First-principles data

Formula; Space group; Functional; Remark; Result; expt.
Rb₃Sc₂AlSb₃H₃; R3; r2SCAN; -; "softest optical mode frequency at q = 0 (negative if unstable) 40.29 cm-1; mean electronic dielectric constant ε_∞ 5.775; static refractive index n(0) averaged over directions 2.403"; -
luzonite-type In₃GaAs₄; P-43m; r2SCAN; -; calculated E_g 0.2 eV; In0.75Ga0.25As (alloy, F-43m): band gap 0.57 eV (12 K, band-to-band photoluminescence peak)
La₂Zn₃NiAl₂; P3m1; PET-OMat-S (machine-learned potential); without LO-TO splitting; highest phonon wavenumber at q = 0 (without LO–TO splitting) 278 cm-1; -
Zr₂NbVW₂; C2/m; HSE06; -; calculated E_g 0.0 eV; -
MoSiGe; P3212; PBEsol; -; average volume per atom 14 Å³ per atom; -
ZrAuF₆; P-1; HSE06+D3(BJ); -; average volume per atom 16 Å³ per atom; -
KNaMg₂Bi₂; P4mm; PBEsol; -; B_0 22 GPa; -
Sr₂ScTaO₆; R-3; LC-ωPBE; without LO-TO splitting; highest phonon wavenumber at q = 0 (without LO–TO splitting) 873 cm-1; -